{"compound": "Zn3SSeTe", "space_group": "P3m1, no. 156", "system": "neutral Te antisite on the Se site, 24-atom cell, from the pure elements", "method": "PET-OMat-S (machine-learned potential)", "formation energy [eV]": 0.59}
{"compound": "2H β-GaSe", "system": "nanosheet, 1 layer", "method": "PET-OMat-S+D3(BJ) (machine-learned potential)", "cleavage energy [J/m2]": 0.30}
{"compound": "FeSb2", "system": "(010) film, about 13 Å thick", "method": "GGA-PBE", "remark": "doubtful", "calculated band gap [eV]": 0.00}
{"compound": "W2MoVS8", "space_group": "Pmm2, no. 25", "system": "Al at the W position (site 2 of 2), 1 in 4", "method": "DFT-LDA", "remark": "doubtful: it includes the strain energy of another functional's geometry", "substitution energy [eV]": 2.51}
{"compound": "ZrTa2C3(010) surface", "space_group": "Pmmn, no. 59", "system": "4.6 Å film", "method": "r²SCAN", "density of states within about 0.2 eV of the Fermi level [states/eV per atom]": 0.318}
{"compound": "Ti4CN3", "space_group": "P4/mmm, no. 123", "system": "S at the N position (site 2 of 2), 1 in 12", "method": "optB88-vdW", "density of states within about 0.4 eV of the Fermi level [states/eV per atom]": 0.373}
{"compound": "TaGeSi(0001) surface", "space_group": "P3212, no. 153", "system": "6.6 Å film", "method": "GGA-PBEsol", "work function [eV]": 4.30}
{"compound": "NbGeSb(100) surface", "space_group": "P4/nmm, no. 129", "system": "3.7 Å film", "method": "GGA-PBEsol", "surface energy [J/m2]": 1.60}
{"compound": "La2YScO6", "space_group": "R3, no. 146", "method": "GGA-PBE", "energy of mixing from Y3ScO6 and La3ScO6 in the R3 structure [meV/atom]": -39.35}
{"compound": "BiOBr", "space_group": "Pnma, no. 62", "method": "DFT-LDA", "hole mass (harmonic mean over directions) [m_e]": 1.150}
{"compound": "Hf4SeS7", "system": "sheet", "method": "HSEsol", "ionization energy [eV]": 6.76}
{"compound": "TaTi3Si3Ge", "space_group": "Pmm2, no. 25", "system": "Ga at the Ge position, 1 in 4", "method": "r2SCAN+rVV10", "density of states within about 0.4 eV of the Fermi level [states/eV per atom]": 0.531}
{"compound": "Lu2Sc3N5", "space_group": "Immm", "method": "GGA-PBE", "bulk modulus [GPa]": 197}
{"compound": "pyrite CuS2", "system": "P at the S position, 1 in 16", "method": "GGA-PBEsol", "density of states within about 0.4 eV of the Fermi level [states/eV per atom]": 0.480}
{"compound": "1T-TaS2", "method": "rev-vdW-DF2", "density of states within about 0.2 eV of the Fermi level [states/eV per atom]": 0.490, "mean Fermi velocity [10⁵ m/s]": 5.367}
{"compound": "Ti5Te4", "space_group": "I4/m, no. 87", "system": "neutral missing Te atom, 27-atom cell", "method": "GGA-PBE", "mean outward shift of the defect site's first shell of neighbours [Å]": 0.013, "largest shift of a host atom [Å]": 0.098}
{"compound": "Hf2ZrS4Se2", "space_group": "Cm, no. 8", "method": "PBE+D3(BJ)", "calculated band gap [eV]": 0.54}
{"compound": "ordered Mg0.2Zn0.8Te", "space_group": "R3m, no. 160", "method": "PET-OMAD-S (machine-learned potential)", "volume [Å³/atom]": 29.0}
{"compound": "CdO", "space_group": "F-43m", "method": "GGA-PBEsol", "lattice constant a [Å]": 5.074, "density [g/cm³]": 6.531, "mean distance to the nearest neighbour [Å]": 2.197, "mean distance from Cd to its 4 nearest neighbours [Å]": 2.197, "experimental value": "CdO (rock salt, Fm-3m): density = 8.2386 g/cm³ (300 K, X-ray density)"}
{"compound": "YHg(110) surface", "space_group": "Pm-3m, no. 221", "system": "10.4 Å film", "method": "GGA-PBEsol", "surface energy [J/m2]": 1.04}
{"compound": "α-GeSe", "space_group": "Pnma", "system": "sheet, 1 layer", "method": "SCAN", "electron affinity [eV]": 3.39, "experimental value": "GeSe (Pnma): electron affinity = 4.27 eV (ionisation energy less the band gap)"}
{"compound": "PbSeO3(001) surface", "space_group": "P21/m, no. 11", "system": "12.8 Å film", "method": "DFT-LDA", "ionization energy [eV]": 6.07}
{"compound": "α-ZrSi(001) surface", "space_group": "Pnma, no. 62", "system": "7.9 Å film", "method": "LDA (VWN)", "calculated band gap [eV]": 0.00, "experimental value": "bulk ZrSi (B27, Pnma): band gap = 0 eV (metallic, no gap)"}
{"compound": "Ru3Rh", "space_group": "Cmcm", "system": "(001) surface, 4.3 Å film", "method": "GGA-PBE", "mean distance to the nearest neighbour [Å]": 2.532, "distance between the film's outermost nuclei [Å]": 2.110, "shortest distance between two atoms [Å]": 2.504}
{"compound": "MgScGaO4", "space_group": "R3m, no. 160", "system": "neutral Sc antisite on the Mg site, 28-atom cell, from the pure elements", "method": "PET-OMat-S+D3(BJ) (machine-learned potential)", "formation energy [eV]": -0.98}
{"compound": "TiSn3S8", "space_group": "R-3m", "system": "P substituting for S (next to 2 Sn and 1 Ti), 1 in 16", "method": "GGA-PBEsol", "remark": "doubtful: the moment doesn't fit the electron count, so bands are partly filled on this k-mesh", "net spin moment of the cell [μB]": 0.778, "largest spin moment on one atom [μB]": 0.281}
{"compound": "gamma-CuCl(110) surface", "system": "11.2 Å film", "method": "HSE", "electron affinity [eV]": 3.47}
{"compound": "HfSeTe", "system": "Nb at the Hf position in a sheet, 25% Nb", "method": "SCAN", "density of states within about 0.4 eV of the Fermi level [states/eV per atom]": 0.335}
{"compound": "GaAs", "method": "GGA-PBE", "lattice constant a [Å]": 5.749, "density [g/cm³]": 5.057, "mean distance to the nearest neighbour [Å]": 2.489, "mean distance from As to its 4 nearest neighbours [Å]": 2.489, "experimental value": "a = 5.653 Å (zincblende, table headed low temperature), density = 5.32 g/cm³ (cubic, 298 K)"}
{"compound": "Al2NP", "space_group": "R3m", "system": "(11-20) surface, 5.2 Å film", "method": "rSCAN", "remark": "doubtful: it includes the strain energy of another functional's geometry", "surface energy [J/m2]": 0.87}
{"compound": "Li4GeO4", "space_group": "Cmcm, no. 63", "method": "GGA-PBE", "static dielectric constant": 7.4, "experimental value": "static permittivity = 6.99 (powder, Hakki-Coleman microwave resonator)"}
{"compound": "SrMg2N2(11-20) surface", "space_group": "P-3m1, no. 164", "system": "3.6 Å film", "method": "GGA-PBEsol", "calculated band gap [eV]": 0.70}